First-principles data

- Sr3Si2P4 in C2/c, p-type transport: HSE06 with spin–orbit coupling Seebeck coefficient at 600 K and a carrier concentration of 1e+18 cm⁻³ 668 uV/K, Seebeck coefficient at 600 K and a carrier concentration of 1e+19 cm⁻³ 470 uV/K, Seebeck coefficient at 600 K and a carrier concentration of 1e+20 cm⁻³ 273 uV/K, Seebeck coefficient at 600 K and a carrier concentration of 1e+21 cm⁻³ 91 uV/K
- GaAl3N4 in Cm: DFT (r2SCAN) percentage change in lattice constant a for a volume change of 1% 0.35, relative change in lattice constant b (%) for a volume expansion of 1% 0.33, axial strain εc (%) at a volume strain of 1% 0.32
- CaAg2S2 in P-3m1, electrons in the conduction band: HSE06 with spin–orbit coupling Seebeck coefficient at 900 K and a carrier concentration of 1e+18 cm⁻³ -446 uV/K, Seebeck coefficient at 900 K and a carrier concentration of 1e+19 cm⁻³ -254 uV/K, Seebeck coefficient at 900 K and a carrier concentration of 1e+20 cm⁻³ -98 uV/K
- ScAsO3 in R3m: DFT (r2SCAN) powder SHG coefficient 4.95 pm/V, d_max for E(2ω) ∥ E(ω) 6.45 pm/V, nonlinear optical Miller delta δM 0.239 pm/V
- Ho2O2Se in P-3m1, calculated at 300 K: DFT (r2SCAN) cubic anharmonic force as a percentage of the harmonic force at classical thermal displacements 14, percent of heat-carrying phonon scattering due to four-phonon processes 6, 100 × κC/(κP + κC) 1
- Sr2Ca3P4 in P2_1/c: HSE06 with spin–orbit coupling largest principal value of the undoped σ/τ tensor at 900 K 0.0033 ×10¹⁸ per Ω m s, undoped σ/τ along the second-best conducting axis at 900 K 0.0022 ×10¹⁸ per Ω m s, smallest eigenvalue of the σ/τ tensor at zero doping and 900 K 0.00090 ×10¹⁸ per Ω m s
- scheelite-type silver periodate, p-type transport: HSE06 with spin–orbit coupling Seebeck coefficient at 600 K and a carrier concentration of 1e+18 cm⁻³ 800 uV/K, Seebeck coefficient at 600 K and a carrier concentration of 1e+19 cm⁻³ 602 uV/K, Seebeck coefficient at 600 K and a carrier concentration of 1e+20 cm⁻³ 404 uV/K, Seebeck coefficient at 600 K and a carrier concentration of 1e+21 cm⁻³ 206 uV/K
- Dy2Ti2O7 in Fd-3m: hybrid DFT (HSE06) high-frequency dielectric constant 4.90, refractive index (RI) 2.21, refractive index anisotropy (Δn) 0.000, optical reflectivity at photon energies below Eg 0.143, electronic polarisability 17.3 Å³ per formula unit; vs measured: electronic permittivity 5 (parameter of oscillator fit to infrared reflectivity)